Crystal; Space group; System; Method; Remark; Result; measured
VSnS4; P-3m1; -; rev-vdW-DF2; -; magnetization M 0.17 Bohr magnetons per atom; -
NbWS4; P-6m2; +2% uniaxial strain along [11-20]; PBE+D3(BJ); -; "a 3.226 Å; length of lattice vector c 11.97 Å; ρ_calc 6.151 g/cm3; mean nearest-neighbour (NN) spacing 2.430 Å; min. Nb–1NN distance 2.446 Å; maximum distance from Nb to its first-shell neighbors 2.458 Å"; -
AgIn2; C2/m; -; GGA-PBEsol; -; "DOS within ~0.2 eV of EF 0.311 states/eV per atom; ⟨vF⟩ 10.55 10⁵ m/s"; -
K2ZrWCl6; P-3m1; -; GGA-PBE; -; "ρ_calc 3.571 g/cm3; mean nearest-neighbour (NN) spacing 2.722 Å; a 7.585 Å; length of lattice vector c 5.282 Å; mean distance between the potassium site and the 12 closest atoms 3.596 Å"; -
lutetium pyrosilicate (Lu2Si2O7); Fd-3m; uniaxially strained by +0.5% along [110]; GGA-PBEsol; doubtful; electron effective mass m* 1.14 m0; -
Sr2ZrTiO6; I4/m; uniaxially strained by -0.75% along [110]; mBJ; -; computed lowest direct bandgap 3.632 eV; -
La2CoAlO6; P4/mmm; -; RPBE; doubtful: it includes the strain energy of another functional's geometry; ΔHf -2.50 eV/atom; -
scandium nitride (ScN); Fm-3m; in the unit cell of TiN; r2SCAN+rVV10; -; "Voigt-Reuss-Hill Poisson ratio ν_VRH 0.252; longitudinal wave speed cL in a polycrystal 12.15 km s⁻¹; polycrystalline transverse sound velocity 6.996 km s⁻¹; Debye temperature (elastic) 1095 K"; unstrained ScN (Fm-3m): Debye temperature = 721 K
Ti3Nb3C4; P-3m1; P = 5 GPa; GGA-PBEsol; -; "a 3.052 Å; length of lattice vector c 15.12 Å; ρ_calc 6.405 g/cm3; mean nearest-neighbour (NN) spacing 2.108 Å"; -
ZrTiSiGe; Pm; at 3 GPa; GGA-PBE; -; mean atomic volume 16.8 Å³/atom; -
rock-salt SnTe; Fm-3m; -; GGA-PBE; -; mean atomic volume 33.1 Å³/atom; volume = 31.11 Å³/atom (diffraction)
Sn3SiS4Se4; P-3m1; -; PET-OMAD-S+D3(BJ) (machine-learned potential); -; lowest zone-center optical phonon frequency (negative if imaginary) 23.88 1/cm; -
Sr2NbTiO6; P4/mmm; -0.8% uniaxial strain along [001]; GGA-PBE; -; mean transverse normal strain 0.168 %; -
NaPbSi; P63/mmc; -; PET-MAD-S 1.6 (machine-learned potential); -; "Voigt–Reuss–Hill shear modulus 10.67 GPa; Young's modulus E in the Hill approximation 29.32 GPa; stiffness matrix element C11 54.61 GPa; stiffness matrix element C12 48.11 GPa; stiffness matrix element C13 18.78 GPa; stiffness matrix element C33 68.57 GPa"; -
TaWS2Se2; P3m1; -; LDA; doubtful: it includes the strain energy of another functional's geometry; ΔHf -0.91 eV/atom; -
zinc-blende hafnium carbide; F-43m; -; GGA-PBE; -; computed lowest direct bandgap 0.286 eV; -
Ir2ZnB2; I4/mmm; (001) biaxial strain, ε = -3.6%; PET-OMAD-S+D3(BJ) (machine-learned potential); -; mean atomic volume 10.4 Å³/atom; unstrained Ir2ZnB2 (I4/mmm): volume = 11.08 Å³/atom (diffraction)
Sn2GeSi; Pmm2; -; GGA-PBEsol; -; DOS within ~0.2 eV of EF 0.056 states/eV per atom; -
Mn2Al2PbSn; P4mm; in the unit cell of Mn2Al2PbGe; LDA; -; magnetization M 0.48 Bohr magnetons per atom; -
B2 nickel monoaluminide; -; -; r²SCAN; without LO-TO splitting; maximum zone-center phonon frequency (no LO-TO splitting) 310 1/cm; -
rutile-type vanadium(II) fluoride; -; (001) biaxial strain, ε = +0.5%; GGA-PBE; -; mean atomic volume 12.8 Å³/atom; unstrained VF2 (P42/mnm): volume = 12.44 Å³/atom (diffraction)
Mo3HfS8; P-6m2; -; GFN1-xTB (tight binding); doubtful: it relaxed to a cell whose proportions differ from the given one's by over 8%; lowest zone-center optical phonon frequency (negative if imaginary) 14.11 1/cm; -
In4SbP3; P-43m; (001) biaxial strain, ε = +2.4%; PET-OMat-S (machine-learned potential); without LO-TO splitting; maximum zone-center phonon frequency (no LO-TO splitting) 275 1/cm; -
PbZn5STe5; P3m1; -; r²SCAN; -; computed bandgap 0.43 eV; -